We ran DFT-r2SCAN on Sc<sub>2</sub>Rh (I4/mmm) and found that its formation enthalpy is -0.67 eV/atom.
We ran DFT-r2SCAN on Zn<sub>3</sub>(BO<sub>3</sub>)<sub>2</sub> (P-1) and found that its mean atomic volume is 11.3 Å3/atom. Experiment gives Zn3(BO3)2 (Cc) a volume of 11.16 Å³/atom (diffraction).